Formula & Symmetry & Case & Method & Volume [Å³ per atom] & experiment \\
\hline
Na2Fe3TaO8 & C2/m & - & PBE+U & 12.4 & - \\
tetragonal La2Ni2Cu4P5 & I4/mmm & - & PBE & 15.5 & - \\
orthorhombic W3CrO12 & Pmm2 & - & PBE & 14.0 & - \\
monoclinic HfZrTi2S8 & Pm & - & CHGNet 0.3.0 (machine-learned potential) & 19.2 & - \\
In2SeS & Pmn21 & +1.6% biaxial strain in the (001) plane & MACE-MPA-0 (machine-learned potential) & 27.7 & - \\
monoclinic TiGeSi & P2 & external pressure of 4 GPa & PET-OMat-S (machine-learned potential) & 14.7 & - \\
hexagonal Zr4AlCd & P-6m2 & - & PET-OMAD-S (machine-learned potential) & 20.7 & - \\
monoclinic HgZn4S3Se2 & Cm & under biaxial strain of +2% in the (0001) plane & WC & 22.5 & - \\
monoclinic InB7N8 & Cm & - & PBE+D3(BJ) & 11.3 & - \\
trigonal YGdO3 & P3m1 & under uniaxial strain of -2% in the [1-100] direction & PBEsol & 13.5 & - \\
β-Sn3N4 & P63/m & +3% biaxial strain in the (0001) plane & PBEsol & 17.3 & - \\
monoclinic WRu3O8 & P2/m & - & PET-OMat-S (machine-learned potential) & 11.0 & - \\
rhombohedral NiCoSi4 & R-3m & external pressure of 1.5 GPa & PET-OMat-S (machine-learned potential) & 12.8 & - \\
monoclinic Y2InN3 & C2/m & - & MACE-MPA-0+D3(BJ) (machine-learned potential) & 13.8 & - \\
trigonal zinc silicon nitride (ZnSiN2) & P3m1 & - & PBEsol & 10.5 & - \\
Co2HfO4 & P41 & - & PBE+U & 11.9 & - \\
monoclinic PdTaNbS6 & Cm & under uniaxial strain of +0.75% in the [010] direction & PBE+D3(BJ) & 18.6 & - \\
monoclinic HgBe3S4 & Cm & - & SevenNet-0 (machine-learned potential) & 17.4 & - \\
rhombohedral Ga5PAs4 & R3m & under biaxial strain of +1% in the (0001) plane & PBE & 23.5 & - \\
4H-silicon carbide & - & P63mc (form 1) before relaxation & PBE+D3(BJ) & 10.3 & SiC (R3m): volume = 10.36 Å³/atom (diffraction) \\
rutile vanadium dioxide & P42/mnm & - & PET-OMat-S (machine-learned potential) & 10.3 & volume = 9.77 Å³/atom (diffraction) \\
tetragonal Nb2CN & P4/mmm & under biaxial strain of +1% in the (001) plane & PET-OMAD-S (machine-learned potential) & 10.9 & - \\
trigonal WMoAl10 & P312 & under uniaxial strain of +1.5% in the [1-100] direction & PET-OMat-S (machine-learned potential) & 15.5 & - \\
hexagonal Ta2VN3 & P-6 & - & PET-OMat-S (machine-learned potential) & 10.8 & - \\